DFT results

Formula & Space group & Functional & Remark & Cell volume per atom [Å³/atom] & experiment \\
\hline
BaSeS & P21/m & rev-vdW-DF2 & - & 29.8 & - \\
Sn5SSe4 & I4/mmm & DFT (PBEsol) & - & 25.7 & - \\
BiSb3Te6 & Pm & r²SCAN+D3(BJ) & - & 33.7 & - \\
Pd3Co5 & P3m1 & r2SCAN meta-GGA & - & 12.5 & - \\
Sc5PS4 & Immm & MACE-MPA-0 (machine-learned potential) & - & 17.8 & - \\
K2RbFrBr2Cl2 & P2/m & MS1 & - & 39.7 & - \\
tribarium tungstate & R-3 & PET-MAD-S 1.6+D3(BJ) (machine-learned potential) & - & 18.2 & - \\
Hg2Cd2SeTe3 & Cm & Stillinger-Weber (force field) & - & 32.3 & - \\
NiPd2Sc3 & P-3m1 & SevenNet-0 (machine-learned potential) & - & 17.5 & - \\
vanadium & Im-3m & WC & - & 13.1 & volume 13.86 Å³/atom (diffraction) \\
Cu2Ca3O5 & Immm & DFT (PBEsol) & - & 11.9 & - \\
SnSi2Se6 & C2/c & PET-MAD-S 1.6+D3(BJ) (machine-learned potential) & - & 26.8 & - \\
Ag2Pd & Pnma & DFT (PBEsol) & - & 16.1 & - \\
Co4NiAl3 & R3m & PET-OMat-S (machine-learned potential) & - & 12.2 & - \\
MgSr2Sb2 & Cmc2_1 & SevenNet-0 (machine-learned potential) & - & 34.7 & - \\
Mo2Ta & Fd-3m & DFT (PBEsol) & - & 16.6 & - \\
stage-2 lithiated graphite (LiC12) & - & rev-vdW-DF2 & - & 8.5 & - \\
CaPtCuGa2 & I-4m2 & r2SCAN meta-GGA & - & 18.2 & - \\
Ti3ZrSe12 & Cm & HSE06+D3 & - & 22.3 & - \\
Fe2STe & P4mm & r²SCAN+D3(BJ) & - & 18.6 & - \\
Ni2Cu2Au5 & Imm2 & EAM (force field) & - & 14.7 & - \\
Li3CeBiAs & C2/m & DFT (PBEsol) & - & 20.3 & - \\
CuLa3 & P4/mmm & SevenNet-l3i5 (machine-learned potential) & doubtful: it relaxed to a cell whose proportions differ from the given one's by over 8% & 31.2 & - \\
strontium disulfide & C2/c & r²SCAN+rVV10 & - & 25.2 & - \\